K4Ba4Bi4HfSn3O24 in I4mm, tetragonal / r2SCAN meta-GGA / bulk modulus B_0: 137 GPa
L12 NbRu3 / r2SCAN meta-GGA / net magnetization: 0.00 Bohr magnetons per atom
Y5IrSn3 in Pnma / r2SCAN meta-GGA / formation energy per atom: -0.91 eV/atom
AgCuO2 in C2/m, (100) surface / r²SCAN+U+rVV10 / surface energy γ: 0.56 J m-2
chalcopyrite BeSiAs2 in I-42d, tetragonal, H in an interstitial position (H_{i}) / the study of a defect (r²SCAN, against HSE06's band edges) / E_form (mid-gap Fermi level, growth conditions favoring the defect): 2.18 eV
CsLiNi12Ta2O18 in C2/m / r²SCAN+U / theoretical density: 6.32 g/cc / formation energy with respect to competing phases: 51 meV/atom
beta-Nb2N / a learned potential, on slabs that it relaxed and DFT didn't / average surface energy of the equilibrium crystal shape from slabs relaxed with a machine-learned potential rather than DFT: 3.04 J m-2 / relative area of the predominant {hkl} family on the equilibrium crystal shape (ECS), from MLIP-optimized slabs without DFT reoptimization: 41 % / flatness of the equilibrium crystal shape from slabs relaxed with a machine-learning potential rather than DFT: 1 / elongation of the Wulff construction from slabs optimized with a machine learning interatomic potential but not with DFT: 1.07 / sphericity Ψ of the Wulff construction from slabs optimized with a machine-learned interatomic potential and not with DFT: 0.96
Ag8Cd3MnSn4Te12SeS3 in Pm, monoclinic / HSE06 hybrid DFT / theoretical band gap E_g: 0.68 eV
FeCuAl2 in Fm-3m, (331) surface / r2SCAN meta-GGA / surface energy γ: 1.76 J m-2
Sr2Pb4(OH)2S5 in C2, monoclinic / vdW-DF3-opt2 / formation energy per atom: -1.25 eV/atom
CdAl4As2Se4 in C222, orthorhombic / r²SCAN+rVV10 / bulk modulus B_0: 49 GPa
TiAl3-type VPt3(112) surface / r2SCAN meta-GGA / surface energy γ: 1.90 J m-2
Sr3Ca3CuNi4O15 in R3, rhombohedral / r2SCAN meta-GGA / volume per atom: 11.8 Å³ per atom
CuSc2Ti5O14 in P-1, triclinic / r²SCAN+U (remark: the magnetic order is undecided) / net magnetization: 0.05 Bohr magnetons per atom
Ca4SiTe2(103) surface in Pnma, orthorhombic / r2SCAN meta-GGA / surface energy γ: 0.50 J m-2
CoNiBeSi in P4mm, tetragonal, H in an interstitial position (H_{i}) / r2SCAN meta-GGA / H–host binding energy for a single guest atom: -0.62 eV / change in cell volume induced by one extra hydrogen atom: 3.1 Å^3 / change in total magnetic moment of the cell on adding one H atom: 0.69 Bohr magnetons
LuOsAl in Pnma, orthorhombic / r2SCAN meta-GGA / net magnetization: 0.00 Bohr magnetons per atom
GaSi7Te2 in Cmc21, orthorhombic / r²SCAN+D4 / volume per atom: 24.0 Å³ per atom
Cs8Mg3Cd9Te4S12(001) surface in Pc, monoclinic / r²SCAN+rVV10 (remark: may be polar) / surface energy γ: 0.40 J m-2
RbIn(CO3)(OH)2 in Cmcm / r²SCAN+rVV10 / volume per atom: 12.7 Å³ per atom
NaSr5Ni6Ir2Zn2Si2 in P-3m1 / r²SCAN+rVV10 / Wulff-shape surface energy Σγ_hkl A_hkl/ΣA_hkl: 0.61 J m-2 / surface area fraction of the dominant form on the equilibrium crystal shape: 64 % / Wulff shape flatness: 3.42 / elongation of the Wulff shape: 1 / sphericity Ψ of the equilibrium particle shape: 0.71 / energy of formation of a 5 nm nanocrystal: -0.154 eV/atom
K2BeS2 in Ibam, orthorhombic / r2SCAN meta-GGA / net magnetization: 0.00 Bohr magnetons per atom
SrBeSi(0001) surface in P63/mmc, hexagonal / r2SCAN meta-GGA / vacuum work function: 1.92 eV
K3LaIrO6 in R-3c, rhombohedral / r2SCAN meta-GGA / formation energy per atom: -1.86 eV/atom
UBC in I41/amd / r2SCAN meta-GGA / maximum magnetic moment on an individual atom: 1.08 Bohr magnetons / saturation magnetization: 0.03 T / magnitude of the spin polarisation of the Fermi-level density of states: 1 % / FM stabilisation energy against the most favourable competing order: -34 meV per magnetic atom
Ag2CdSiTe2Se2(101) surface in C2, monoclinic / r²SCAN+rVV10 / surface energy γ: 0.41 J m-2
Pb15MoS16 in I4/mmm, tetragonal / r²SCAN+rVV10 / formation energy per atom: -0.61 eV/atom
PbO in R-3, rhombohedral / HSE06 hybrid DFT / formation energy per atom: -0.98 eV/atom [expt.: PbO (litharge, P4/nmm): formation enthalpy = -219.4 kJ/mol (298.15 K)]
MgTe in Pnnm, orthorhombic / r2SCAN meta-GGA / volume per atom: 34.7 Å³ per atom [expt.: MgTe (P63mc): volume = 32.42 Å³/atom (diffraction)]
Zr2TiGe2C2 in P-3m1, trigonal / DFT (PBEsol) / volume per atom: 14.8 Å³ per atom
CsTcO4(010) surface in Pbcn, orthorhombic / r²SCAN+rVV10 / surface energy γ: 0.19 J m-2
CaPbMg14Te16 in Pmm2, orthorhombic / G0W0 with spin-orbit coupling / theoretical band gap E_g: 2.48 eV